Simulation summary

r²SCAN gives tetragonal magnesium silicide (space group P4/nmm) an e-ph resistivity at room temperature (I ∥ ab) of 34.61 uOhm cm, a c-axis ρe-ph at room temperature of 78.39 uOhm cm, a λ of 0.575 and a mean free path of electrons at room temperature of 5.418 nm.

GGA-PBEsol gives Hf2CSn (space group R3m) an e-ph resistivity at room temperature (I ∥ ab) of 10.92 uOhm cm, a c-axis ρe-ph at room temperature of 31.99 uOhm cm, a λ of 0.352 and a mean free path of electrons at room temperature of 11.21 nm.

r²SCAN gives hexagonal GeLaPt (space group P6_3/mmc) (remark: doubtful) an e-ph resistivity at room temperature (I ∥ ab) of 85.96 uOhm cm, a c-axis ρe-ph at room temperature of 226.1 uOhm cm, a λ of 1.885 and a mean free path of electrons at room temperature of 1.353 nm. As measured, GeLaPt (tetragonal LaPtSi-type, ordered ternary variant of alpha-ThSi2, I41md) has an electron–phonon coupling constant of 0.67 (by McMillan's formula, specific heat and Tc).

r²SCAN gives YPd2As2 (space group P-3m1) (on the lattice of YCu2As2) an e-ph resistivity at room temperature (I ∥ ab) of 24.23 uOhm cm, a c-axis ρe-ph at room temperature of 24.43 uOhm cm, a λ of 0.455 and a mean free path of electrons at room temperature of 6.346 nm.

r²SCAN gives AlRuAs (space group P4/nmm) an e-ph resistivity at room temperature (I ∥ ab) of 68.43 uOhm cm, a c-axis ρe-ph at room temperature of 27.79 uOhm cm, a λ of 0.333 and a mean free path of electrons at room temperature of 7.678 nm.

GGA-PBEsol gives rhombohedral gold (space group R-3m) an e-ph resistivity at room temperature (I ∥ ab) of 2.777 uOhm cm, a c-axis ρe-ph at room temperature of 3.052 uOhm cm, a λ of 0.201 and a mean free path of electrons at room temperature of 30.91 nm. As measured, Au (Fm-3m) has a resistivity of 2.4 μΩ cm (bulk value), a resistivity of 2.3 μΩ cm (298 K) and an electron–phonon coupling constant of 0.13 (femtosecond pump-probe reflectivity).

GGA-PBEsol predicts that tetragonal CoPPd (space group P4/nmm) has an e-ph resistivity at room temperature (I ∥ ab) of 24.77 uOhm cm, a c-axis ρe-ph at room temperature of 21.48 uOhm cm, a λ of 0.127 and a mean free path of electrons at room temperature of 17.59 nm.

r²SCAN gives hexagonal Cu6NbTi2 (space group P6/mmm) an e-ph resistivity at room temperature (I ∥ ab) of 27.13 uOhm cm, a c-axis ρe-ph at room temperature of 13.25 uOhm cm, a λ of 0.367 and a mean free path of electrons at room temperature of 6.289 nm.

r²SCAN gives tetragonal Al3LaMg4 (space group P4/mmm) an e-ph resistivity at room temperature (I ∥ ab) of 11.30 uOhm cm, a c-axis ρe-ph at room temperature of 24.43 uOhm cm, a λ of 0.238 and a mean free path of electrons at room temperature of 15.49 nm.

r²SCAN gives tetragonal NiPRh (space group P4/nmm) an e-ph resistivity at room temperature (I ∥ ab) of 19.50 uOhm cm, a c-axis ρe-ph at room temperature of 19.06 uOhm cm, a λ of 0.161 and a mean free path of electrons at room temperature of 16.84 nm.

r²SCAN gives Y4RuNi3 (space group P4/mmm) an e-ph resistivity at room temperature (I ∥ ab) of 12.83 uOhm cm, a c-axis ρe-ph at room temperature of 8.222 uOhm cm, a λ of 0.200 and a mean free path of electrons at room temperature of 12.31 nm.

r²SCAN gives hexagonal Ga3IrRh2Sc3 (space group P-62m) an e-ph resistivity at room temperature (I ∥ ab) of 46.29 uOhm cm, a c-axis ρe-ph at room temperature of 26.91 uOhm cm, a λ of 0.500 and a mean free path of electrons at room temperature of 6.079 nm.

r²SCAN predicts that rhombohedral AlCaZn2 (space group R-3m) has an e-ph resistivity at room temperature (I ∥ ab) of 16.23 uOhm cm, a c-axis ρe-ph at room temperature of 41.99 uOhm cm, a λ of 0.646 and a mean free path of electrons at room temperature of 6.192 nm.

r²SCAN gives LaScSe2 (space group R-3m) an e-ph resistivity at room temperature (I ∥ ab) of 32.97 uOhm cm, a c-axis ρe-ph at room temperature of 29.11 uOhm cm, a λ of 0.507 and a mean free path of electrons at room temperature of 4.510 nm.

r²SCAN predicts that hexagonal AsNV2 (space group P6_3/mmc) has an e-ph resistivity at room temperature (I ∥ ab) of 65.61 uOhm cm, a c-axis ρe-ph at room temperature of 55.04 uOhm cm, a λ of 1.096 and a mean free path of electrons at room temperature of 1.579 nm.

GGA-PBEsol gives trigonal As2Au2BaLa (space group P-3m1) (at the lattice parameters of BaLaNi2As2) an e-ph resistivity at room temperature (I ∥ ab) of 62.53 uOhm cm, a c-axis ρe-ph at room temperature of 440.1 uOhm cm, a λ of 0.488 and a mean free path of electrons at room temperature of 3.677 nm.

r²SCAN predicts that Zr2VC2N (space group P-3m1) has an e-ph resistivity at room temperature (I ∥ ab) of 77.25 uOhm cm, a c-axis ρe-ph at room temperature of 151.9 uOhm cm, a λ of 0.811 and a mean free path of electrons at room temperature of 2.561 nm.

r²SCAN gives tetragonal AlInPd2 (space group P4/mmm) an e-ph resistivity at room temperature (I ∥ ab) of 8.266 uOhm cm, a c-axis ρe-ph at room temperature of 9.303 uOhm cm, a λ of 0.389 and a mean free path of electrons at room temperature of 12.52 nm.

r²SCAN predicts that tetragonal GaRh2Zr (space group I4/mmm) has an e-ph resistivity at room temperature (I ∥ ab) of 81.66 uOhm cm, a c-axis ρe-ph at room temperature of 7.227 uOhm cm, a λ of 0.294 and a mean free path of electrons at room temperature of 11.06 nm.

r²SCAN predicts that tetragonal AlGa2Ta (space group I-4m2) (remark: doubtful) has an e-ph resistivity at room temperature (I ∥ ab) of 23.65 uOhm cm, a c-axis ρe-ph at room temperature of 35.92 uOhm cm, a λ of 0.118 and a mean free path of electrons at room temperature of 27.27 nm.

r²SCAN predicts that tetragonal NiSi2Zr2 (space group P4/mbm) has an e-ph resistivity at room temperature (I ∥ ab) of 51.95 uOhm cm, a c-axis ρe-ph at room temperature of 58.04 uOhm cm, a λ of 0.308 and a mean free path of electrons at room temperature of 5.709 nm.

r²SCAN predicts that hexagonal MoNiRu2 (space group P-6m2) (under 1.5 GPa pressure) has an e-ph resistivity at room temperature (I ∥ ab) of 25.87 uOhm cm, a c-axis ρe-ph at room temperature of 35.49 uOhm cm, a λ of 0.868 and a mean free path of electrons at room temperature of 2.364 nm.

r²SCAN predicts that tetragonal Al3Ni4Zn (space group P4/mmm) has an e-ph resistivity at room temperature (I ∥ ab) of 6.575 uOhm cm, a c-axis ρe-ph at room temperature of 7.394 uOhm cm, a λ of 0.261 and a mean free path of electrons at room temperature of 15.56 nm.

GGA-PBEsol gives tetragonal GePt2 (space group I4/mmm) an e-ph resistivity at room temperature (I ∥ ab) of 7.023 uOhm cm, a c-axis ρe-ph at room temperature of 4.596 uOhm cm, a λ of 0.276 and a mean free path of electrons at room temperature of 23.24 nm.

GGA-PBEsol predicts that CuGaTe2 (space group R-3m) has an e-ph resistivity at room temperature (I ∥ ab) of 27.55 uOhm cm, a c-axis ρe-ph at room temperature of 23.91 uOhm cm, a λ of 0.930 and a mean free path of electrons at room temperature of 3.805 nm.

r²SCAN gives hexagonal NSnTi2 (space group P6_3/mmc) an e-ph resistivity at room temperature (I ∥ ab) of 21.36 uOhm cm, a c-axis ρe-ph at room temperature of 67.56 uOhm cm, a λ of 0.584 and a mean free path of electrons at room temperature of 4.202 nm.

r²SCAN predicts that hexagonal Al2CuRh (space group P6_3mc) has an e-ph resistivity at room temperature (I ∥ ab) of 10.22 uOhm cm, a c-axis ρe-ph at room temperature of 15.16 uOhm cm, a λ of 0.386 and a mean free path of electrons at room temperature of 9.313 nm.

r²SCAN gives hexagonal CHfNV (space group P-6m2) (at the lattice parameters of HfNbCN) (remark: doubtful) an e-ph resistivity at room temperature (I ∥ ab) of 75.03 uOhm cm, a c-axis ρe-ph at room temperature of 102.4 uOhm cm, a λ of 0.257 and a mean free path of electrons at room temperature of 6.823 nm.

GGA-PBEsol gives GaAs (space group P63/mmc) (on the lattice of AlAs) an e-ph resistivity at room temperature (I ∥ ab) of 22.57 uOhm cm, a c-axis ρe-ph at room temperature of 18.62 uOhm cm, a λ of 0.804 and a mean free path of electrons at room temperature of 5.449 nm.

r²SCAN predicts that tetragonal AuNiPtTa (space group I-4m2) has an e-ph resistivity at room temperature (I ∥ ab) of 43.25 uOhm cm, a c-axis ρe-ph at room temperature of 98.61 uOhm cm, a λ of 0.540 and a mean free path of electrons at room temperature of 4.005 nm.

r²SCAN gives Ti4AuSnC2 (space group P-6m2) an e-ph resistivity at room temperature (I ∥ ab) of 38.58 uOhm cm, a c-axis ρe-ph at room temperature of 108.3 uOhm cm and a mean free path of electrons at room temperature of 4.699 nm.

GGA-PBEsol predicts that V4LiCuC2 (space group P-6m2) (on the lattice of V4AuCuC2) has an e-ph resistivity at room temperature (I ∥ ab) of 76.72 uOhm cm, a c-axis ρe-ph at room temperature of 71.20 uOhm cm, a λ of 0.848 and a mean free path of electrons at room temperature of 1.897 nm.